DFT results

According to DFT (LDA), a sheet of MoTe2 (space group P21/m) (2 layers) has an electron work function of 4.7 eV. When MoTe2 (1T' (monoclinic), P21/m) is measured, the work function is 4.5 eV (film, UPS).

At the DFT (PBEsol) level, YZrCo₆B₄ (space group P6/mmm) shows a DOS within ~0.4 eV of EF of 0.549 states/eV per atom.

According to HSE03, sodium bismuth sulfide (NaBiS₂) (space group Fdd2) has a computed band gap of 1.6 eV. Experimentally, NaBiS2 (alloy, Fm-3m) has a band gap of 1.4 eV (nanostructure, optical absorption).

According to DFT (PBE), the TiTaW₂ (010) surface (space group Cmm2) (film 9.2 angstroms in thickness) has a DOS within ~0.2 eV of EF of 1.313 states/eV per atom.

At the hybrid DFT (HSE06) level, a 2D slab of ordered WSe₀.₅Te₁.₅ shows a computed band gap of 0.4 eV.

At the PBE+D3(BJ) level, a sheet of Ga2SeS (space group P3m1) (1 layer) shows a me* of 0.20 m₀.

According to SCAN, CaMgCo4S8 (space group F-43m) has a formation energy per atom of -0.9 eV per atom.

At the MACE-MPA-0 (machine-learned potential) level, the (101) facet of cupric oxide (CuO) (space group P4₂/mmc) (film 5.1 angstroms in thickness) shows a surface formation energy of 0.4 J/m2.